Computed values

[HSE06] ScLa₂ in R32, (10-10) facet, 3.6 Å thick: computed band gap = 0.00 eV
[r2SCAN] SrO2 in C2/c: volume = 15.0 Å³/atom [experiment: SrO2 (I4/mmm): volume = 13.76 Å³/atom (diffraction)]
[r2SCAN] Ga2PAs in Cm: lattice constant a = 14.58 Å, lattice constant b = 3.918 Å, lattice constant c = 6.781 Å, β of the conventional cell = 117.7 °
[HSE06] CoCaSb₂, (101) thin film, ~8 Å thick, indexed on the ordered crystal's axes: computed band gap = 0.00 eV
[HSE06] MgCd4BeS3Te3 in Cm: median energy of the optical transitions = 5.881 eV
[HSE06] Ni₄PdCo in P3m1, (11-20) facet, 6.3 Å thick (remark: doubtful: the run may have ended in a false, metastable or unconverged electronic or spin state): magnetic moment = 0.98 μB/atom
[rVV10] WSSe in Pnma, sheet, 2 layers: ionization potential = 5.23 eV
[r2SCAN] ordered Hg₀.₁₂₅Zn₀.₈₇₅Se in Pm, Sb incorporated on the Se sublattice (site 3 of 8), sublattice concentration 1/16: lattice constant a = 6.993 Å, lattice constant b = 4.062 Å, lattice constant c = 13.61 Å, mean distance from the doped site to its 4 nearest neighbours = 2.591 Å, change in volume per atom = 1.255 %
[r2SCAN] RhPSe in P213, (001) surface, 11.6 Å film: computed band gap = 0.27 eV
[r2SCAN+rVV10] Al₂Cu₄Ni in R3m: volume = 12.1 Å³/atom
[optB86b-vdW] MoWTa₂S₈ in P3m1, As incorporated on the S sublattice (site 6 of 8), sublattice concentration 1/32: density of states within about 0.4 eV of the Fermi level = 0.428 states/eV per atom
[r2SCAN] CoNb in Pnma, (010) facet, 4.0 Å thick: mean distance to the nearest neighbour = 2.341 Å, distance between the film's outermost nuclei = 1.836 Å, shortest distance between two atoms = 2.341 Å
[r2SCAN] ordered HgSe₀.₆Te₀.₄ in Imm2, (100) facet, 8.9 Å thick (remark: doubtful: the cells may differ in a second way, such as a distortion that only some of them made, so their differences needn't come from the stated change): electron affinity = 4.45 eV
[PET-OMat-S+D3(BJ) (machine-learned potential)] Cd₂PbSeTe₂ in Cm, (010) facet, 4.5 Å thick: surface energy = 0.31 J/m2
[HISS] BiSnAu₂ in P-6m2, (11-20) facet, 8.9 Å thick: computed band gap = 0.00 eV
[GAM] Sn₂GeSi₃N₈ in R3m, neutral vacancy on the Sn sublattice (4-fold site), 28-site supercell (remark: doubtful: the moment doesn't fit the electron count, so bands are partly filled on this k-mesh): net spin moment of the cell = 2.869 μB, largest spin moment on one atom = 0.550 μB
[WC] Nb3Te4 in P63/m: density of states within about 0.4 eV of the Fermi level = 0.490 states/eV per atom
[HSE06] GaRh₄La₂As₃ in C222: density of states within about 0.4 eV of the Fermi level = 0.459 states/eV per atom
[LDA] Sn₃VSSe₇ in Cm: computed band gap = 0.00 eV
[r2SCAN] Al₃Cu₂NiY₃ in P-62m: density of states within about 0.2 eV of the Fermi level = 0.711 states/eV per atom
[MS0] Y2Se3 in R-3c, (10-11) surface, 5.9 Å film: electron affinity = 3.49 eV
[BEEF-vdW] zinc-blende BeSe in F-43m, I substituting for Se, 1 in 27 (remark: doubtful): substitution energy = 3.05 eV
[LDA] CaLiAs in P4/nmm, (001) facet, 13.7 Å thick: electron affinity = 1.98 eV
[PET-MAD-S 1.6 (machine-learned potential)] ordered SnSe₀.₅Te₀.₅ in Pmc2₁: shear modulus (Hill average) = 11.13 GPa, Young's modulus (Hill average) = 28.36 GPa, Poisson's ratio (Hill average) = 0.274, longitudinal speed of sound in a polycrystal = 2.455 km/s, transverse speed of sound in a polycrystal = 1.370 km/s, elastic Debye temperature = 144.4 K
[rSCAN] TiSi3C4 in P3m1 (remark: doubtful: it includes the strain energy of another functional's geometry): formation energy = -0.28 eV/atom
[HSE06] CoSc₂Mg in P4/mmm, (110) facet, 4.4 Å thick (remark: doubtful): work function = 3.34 eV
[PBEsol] Cu₄BaP₂ in R-3m, Cd incorporated on the Cu sublattice (6-fold site), sublattice concentration 1/16: density of states within about 0.4 eV of the Fermi level = 0.258 states/eV per atom
[r2SCAN] TiAl3 in C2/m, Nb substituting for Ti, 1 in 9: density of states within about 0.4 eV of the Fermi level = 0.499 states/eV per atom
[GAM] Sn₂Pb₈S₅Se₅ in P-1, In incorporated on the Sn sublattice, sublattice concentration 1/4 (remark: doubtful: it includes the strain energy of another functional's geometry): substitution energy = 0.47 eV
[r2SCAN+D3(BJ)] Cu2GeO3 in Cc, (010) surface, 10.6 Å film: ionization potential = 6.18 eV
[PBEsol] GaCoRhHf in F-43m, (110) facet, 6.5 Å thick: density of states within about 0.2 eV of the Fermi level = 0.651 states/eV per atom, largest spin moment on one atom = 0.000 μB
[HSE06] CaNi2 in P63/mmc, (10-10) surface, 4.3 Å film: magnetic moment = 0.44 μB/atom